[GGA-PBE] Fe7Tb3C2 [#194]: lattice constant a = 5.147 Å, lattice constant c = 13.97 Å
[GGA-PBE] Li3SbNi2O6 [#15]: calculated band gap = 0.52 eV
[PET-OMat-S (machine-learned potential)] Ga3AlIn2N6 [P31m]: formation energy = -0.46 eV/atom
[GGA-PBEsol] SnFe2BaO6 [#146]: hole mass (harmonic mean over directions) = 1.771 m_e, largest spin moment on one atom = 3.667 μB
[GGA-PBEsol] SnPb3O [#221], same cell size and shape as Ca3SnO: bulk modulus = 109 GPa
[GGA-PBE] NiPtCo3Fe5 [#38]: magnetic moment = 1.88 μB/atom
[GGA-PBE] face-centered cubic Cu: elastic constant C44 = 77.73 GPa [expt.: C44 75.8 GPa (fcc)]
[GGA-PBEsol] Pb6SiO8 [#186] (remark: doubtful): hole mass (harmonic mean over directions) = 2.559 m_e
[GGA-PBE] WAg [Pm-3m]: volume = 16.7 Å³/atom
[PET-OMat-S (machine-learned potential)] rocksalt TlBr [#225]: shear modulus (Hill average) = 6.34 GPa, Young's modulus (Hill average) = 16.75 GPa, elastic constant C11 = 34.28 GPa, elastic constant C12 = 6.29 GPa, elastic constant C44 = 3.49 GPa, Poisson's ratio (Hill average) = 0.321 [expt.: TlBr (CsCl type, Pm-3m): shear modulus 8.96 GPa (single crystal, 298 K, Hill average of single-crystal constants, ultrasonic pulse); TlBr (Pm-3m): Young's modulus 23 GPa, Poisson's ratio 0.33]
[GFN1-xTB (tight binding)] α-Ti [#194], uniaxial [1-100] strain of +0.5%: volume = 18.3 Å³/atom [expt.: unstrained Ti (P63/mmc): volume 17.64 Å³/atom (diffraction)]
[GGA-PBEsol] RuHfLaKO6 [#216]: magnetic moment = 0.20 μB/atom
[GGA-PBEsol] Mg6SSe5 [#146]: static dielectric constant = 7.3
[GGA-PBEsol] NiCoSi4 [#166]: volume = 12.7 Å³/atom
[SevenNet-l3i5 (machine-learned potential)] K2SeBr6 [#225]: volume = 34.0 Å³/atom [expt.: volume 30.91 Å³/atom (diffraction)]
[WC] MnGeS2 [#12]: largest spin moment on one atom = 4.135 μB
[r²SCAN+rVV10] Zr3Te4 [#166]: calculated band gap = 0.00 eV
[LDA] MnNiSb [#119] (remark: not the ground state): volume = 15.9 Å³/atom [expt.: MnNiSb (F-43m): volume 17.29 Å³/atom (diffraction)]
[Stillinger-Weber (force field)] ordered ZnSe0.5Te0.5 [#156], under biaxial strain of +1.5% in the (11-20) plane: energy relative to the unstrained cell = 4.439 meV/atom, mean in-plane stress, positive in tension = 1.830 GPa
[PBE+D3(BJ)] ordered GeS1.5Te0.5 [#156]: volume = 21.1 Å³/atom
[SevenNet-0 (machine-learned potential)] AuSbTe2 [P3m1]: formation energy = -0.08 eV/atom
[GGA-PBE] MnFe4Co2 [Fmm2]: lattice constant a = 2.817 Å, lattice constant b = 4.026 Å, lattice constant c = 28.11 Å, density = 8.257 g/cm³, mean distance to the nearest neighbour = 2.447 Å, shortest distance from Fe to its first shell of neighbours = 2.437 Å
[GGA-PBE] Ruddlesden-Popper SnBa2O4, under biaxial strain of -3.6% in the (001) plane (remark: without LO-TO splitting): highest zone-center phonon = 695 cm-1
[GGA-PBEsol] Ga3AsSb2 [I-4m2]: lowest optical phonon at the zone centre (negative if imaginary) = 51.24 cm⁻¹